Computed values

## MnAu₂ (space group I4/mmm), at 5 GPa
CHGNet 0.3.0 (machine-learned potential) results
lowest zone-centre optic mode frequency (negative when imaginary): 76.35 cm⁻¹

## L10 FeNi (space group P4/mmm), -3% uniaxial strain along [110], other dimensions held
DFT (PBEsol) results
lowest zone-centre optic mode frequency (negative when imaginary): 213.9 cm⁻¹

## PdAuSn8 (space group C222)
PET-MAD-S 1.6 (machine-learned potential) results
lowest zone-centre optic mode frequency (negative when imaginary): 42.58 cm⁻¹

## LuF3 (space group P-3m1)
DFT (PBEsol) results
lowest zone-centre optic mode frequency (negative when imaginary): 144.1 cm⁻¹
direction-averaged optical dielectric constant: 2.413
long-wavelength index of refraction (isotropic average): 1.553
optical birefringence (extraordinary minus ordinary): 0.000
lab value: LuF3 (Pnma): electronic permittivity = 2.529 (along a, 295 K, polarized infrared reflectance), refractive index = 1.525 (at 589 nm, only one index listed)